PET-OMAD-S (machine-learned potential) predicts that HfZrN (space group Pmn21) (remark: without LO-TO splitting) has a highest optical phonon frequency at Γ of 516 cm^-1.
PET-OMAD-S (machine-learned potential) predicts that cubic gallium(III) phosphide (-2% equibiaxial strain in (110)) (remark: without LO-TO splitting) has a highest optical phonon frequency at Γ of 364 cm^-1. In experiments on unstrained GaP (zinc blende, F-43m), the highest zone-centre phonon is 367 cm⁻¹ (Raman spectroscopy).
LDA+U+SOC gives half-Heusler titanium cobalt antimonide (external pressure of 6 GPa) (remark: without LO-TO splitting) a highest optical phonon frequency at Γ of 284 cm^-1. In the lab, TiCoSb (half-Heusler, F-43m) at ambient pressure shows a highest zone-centre phonon of 264 cm⁻¹ (300 K, Raman spectroscopy).
PET-OMat-S (machine-learned potential) predicts that RuSiS4 (space group Cmmm) (remark: without LO-TO splitting) has a highest optical phonon frequency at Γ of 432 cm^-1.
MACE-MPA-0 (machine-learned potential) gives Pb3ZrNb2O9 (space group Pm) (remark: without LO-TO splitting) a highest optical phonon frequency at Γ of 670 cm^-1.
SevenNet-0 (machine-learned potential) predicts that AlGaNSb (space group P-6m2) (remark: without LO-TO splitting) has a highest optical phonon frequency at Γ of 303 cm^-1.
MACE-MPA-0 (machine-learned potential) predicts that an isolated sheet of WSeTe (strained +3% along both in-plane axes) (remark: without LO-TO splitting) has a highest optical phonon frequency at Γ of 250 cm^-1.
GGA-PBE gives zincblende zinc(II) selenide (ε_biax = +3% in the (001) plane, all other strains zero) (remark: without LO-TO splitting) a highest optical phonon frequency at Γ of 181 cm^-1. When unstrained ZnSe (zinc blende, F-43m) is measured, the highest zone-centre phonon is 205 cm⁻¹ (powder, 300 K, Raman scattering).